First-principles data

| Formula | Symmetry | System | Method | Remark | Mean atomic volume [A^3/atom] | experiment |
|---|---|---|---|---|---|---|
| fcc indium | - | - | PBE | - | 28 | In (I4/mmm): volume = 25.49 Å³/atom (diffraction) |
| Mo4ZrN5 | Immm | - | PET-MAD-S 1.6 (machine-learned potential) | - | 11 | - |
| MoCrO6 | Pm | - | LDA+U | doubtful: it relaxed to a cell whose proportions differ from the given one's by over 8% | 14 | - |
| MgAgAuSn | F-43m | - | PBEsol | - | 19 | - |
| ZrGe2O6 | C222 | - | PET-OMat-S (machine-learned potential) | - | 20 | - |
| ordered Hf0.5Ti0.5O2 | Pmn2_1 | - | PET-MAD-S 1.6+D3(BJ) (machine-learned potential) | - | 19 | - |
| CuZr | Cm | - | EAM (force field) | doubtful: it relaxed to a cell whose proportions differ from the given one's by over 8% | 18 | - |
| Al4PSb3 | P-4m2 | - | PBEsol | - | 27 | - |
| Ti4CN3 | Pmmm | under 6 GPa pressure | PBEsol | - | 9 | - |
| InGaAl4As6 | C222 | - | r2SCAN | - | 24 | - |
| ordered InTe0.5Se0.25S0.25 | P3m1 | P3m1 site ordering, fraction of unlike pairs = 0% | PBE+D3(BJ) | - | 31 | - |
| Ca2Pb3Sn3 | P-4m2 | +0.75% equibiaxial strain in (001) | PBEsol | - | 28 | - |